We ran DFT (PBEsol) on trigonal ordered CuIn₀.₇₅Ga₀.₂₅O₂ (space group No. 164) and found that its mean atomic volume is 12.9 A^3/atom.
We ran SevenNet-0 (machine-learned potential) on tetragonal Mg₆GaSn (space group No. 123) (remark: without LO-TO splitting) and found that its highest-frequency Γ mode without LO–TO splitting is 219 1/cm.
When trigonal ordered In₀.₃₇₅Ga₀.₂₅Al₀.₃₇₅N (space group No. 156) (+2.4% uniaxial strain parallel to [112̄0]) is calculated with SevenNet-0 (machine-learned potential), the E(ε) − E(0) is 4.510 meV atom⁻¹ and the uniaxial tensile stress (negative in compression) is 4.654 GPa.
When tetragonal Cd₂ZnS₂Se (space group No. 119) (biaxially strained by -0.5% in the (001) plane) is calculated with PET-OMat-S (machine-learned potential), the softest optical mode frequency at q = 0 (negative if unstable) is 43.68 1/cm.
When CsCl-type CoAl is calculated with DFT (PBEsol), the mean atomic volume is 11.2 A^3/atom.
We ran DFT (PBEsol) on MnFe2Co3Ni6 (space group Pmm2) (on the lattice of MnFe2Pd3Ni6) and found that its mean nearest-neighbour distance is 2.539 angstrom and its average Co-site bond length (12 nearest neighbors) is 2.565 angstrom.
We ran DFT (PBEsol) on hexagonal RbO (space group No. 189) (in the KO lattice) and found that its computed min. direct gap is 2.288 eV.
We ran DFT-LDA on AlB2N3 (space group P63/mcm) and found that its computed band gap is 2.88 eV.
When Mg2SnSiN4 (space group I-4) (+4.5% biaxial strain in the (001) plane) is calculated with HSE06@PBE, the computed min. direct gap is 3.447 eV.
When Al6PAs5 (space group P3m1) is calculated with GFN1-xTB (tight binding), the bulk elastic modulus is 68 GPa.
We ran DFT (PBE) on tetragonal Fe₂Co₃Ni₃ (space group No. 115) and found that its formation energy is -0.05 eV/atom.
When tungstenite (WS₂) (space group No. 194) (-2.25% uniaxial strain parallel to [112̄0]) is calculated with r2SCAN+D3(BJ) (remark: doubtful), the m_e* is 0.52 m_e.
We ran DFT (PBE) on cubic Lu₂ZnS₄ (space group No. 227) and found that its softest optical mode frequency at q = 0 (negative if unstable) is 49.26 1/cm and its birefringence (n_e − n_o) is 0.000.
When orthorhombic Hf₃V₂N₅ (space group No. 71) is calculated with PW91, the total magnetic moment per atom is 0.29 μ_B/atom.
When monoclinic ordered In₀.₅Al₀.₅P₀.₅As₀.₅ (space group No. 6) is calculated with DFT (PBEsol), the formation energy is -0.33 eV/atom.
We ran r2SCAN meta-GGA on cubic K₃ScCl₆ (space group No. 225) and found that its D_calc is 1.989 g/cc, its mean nearest-neighbour distance is 2.789 angstrom, its a-axis length is 10.78 angstrom and its first-shell ⟨d⟩ at the K site is 3.636 angstrom.
We ran HSEsol on trigonal SnPtS₄ (space group No. 164) and found that its computed band gap is 1.18 eV.
When AuAgTe4 (space group P2/c) (+0.75% uniaxial strain along [010]) is calculated with PET-OMAD-S+D3(BJ) (machine-learned potential) (remark: doubtful: it relaxed to a cell whose proportions differ from the given one's by over 8%; without LO-TO splitting), the highest-frequency Γ mode without LO–TO splitting is 152 1/cm. As measured, unstrained AuAgTe4 (P2/c) has a highest zone-centre phonon of 158 cm⁻¹ (300 K, polarized Raman).
When gamma-GeTe (space group Pnma) is calculated with CHGNet 0.3.0 (machine-learned potential), the mean atomic volume is 27.3 A^3/atom. Experiment gives GeTe (Fm-3m) a volume of 26.81 Å³/atom (diffraction).
We ran DFT (PBE) on rhombohedral NaTi₄BiO₈ (space group No. 160) and found that its computed band gap is 0.00 eV.
We ran DFT (PBE) on white tin (Sn) (-2.4% uniaxial strain parallel to [110]) and found that its density of states within about 0.2 eV of the Fermi energy is 0.499 states/eV per atom, its Fermi-surface average of v_F is 12.36 10⁵ m/s, its E(ε) − E(0) is 3.070 meV atom⁻¹ and its uniaxial tensile stress (negative in compression) is -1.578 GPa.
When Be2Ge (space group Fm-3m) is calculated with r2SCAN meta-GGA, the mean atomic volume is 12.8 A^3/atom.
We ran MACE-MPA-0 (machine-learned potential) on monoclinic IrCoSi₂ (space group No. 4) (-1.2% uniaxial strain parallel to [001]) and found that its mean atomic volume is 12.1 A^3/atom.
When PbCdSe2 (space group P4/mmm) (at 1.5 GPa) is calculated with SCAN, the mean atomic volume is 25.4 A^3/atom.
We ran DFT (PBEsol) on SbGa4P3As2 (space group R3m) and found that its formation energy is -0.15 eV/atom.
We ran PET-OMAD-S (machine-learned potential) on trigonal In₃AlGa₂As₆ (space group No. 157) (remark: without LO-TO splitting) and found that its highest-frequency Γ mode without LO–TO splitting is 323 1/cm.
When trigonal ordered In₀.₂₅Ga₀.₇₅Se₀.₇₅S₀.₂₅ (space group No. 156) (biaxially strained by +1% in the (0001) plane) is calculated with PET-OMat-S+D3(BJ) (machine-learned potential), the E(ε) − E(0) is 1.580 meV atom⁻¹ and the avg. in-plane stress (+ = tension) is 1.002 GPa.
When orthorhombic Fe₂CoPdNi₄ (space group No. 47) is calculated with SevenNet-0 (machine-learned potential), the formation energy is 0.01 eV/atom.
When trigonal NbMoS₃Se (space group No. 156) (at 6 GPa) is calculated with PBE+D3(BJ), the computed band gap is 0.00 eV.
We ran DFT (PBEsol) on orthorhombic ordered Si₀.₅Sn₀.₅ (space group No. 40) and found that its D_calc is 4.533 g/cc, its mean nearest-neighbour distance is 2.488 angstrom, its a-axis length is 4.216 angstrom, its cell length b is 11.99 angstrom, its length of lattice vector c is 8.508 angstrom and its average Sn-site bond length (4 nearest neighbors) is 2.667 angstrom.
We ran TPSS on orthorhombic W₂Re (space group No. 69) and found that its density of states within about 0.2 eV of the Fermi energy is 0.744 states/eV per atom and its Fermi-surface average of v_F is 6.788 10⁵ m/s.
When monoclinic ZnSnO₂ (space group No. 6) is calculated with PET-OMat-S (machine-learned potential), the mean atomic volume is 16.2 A^3/atom.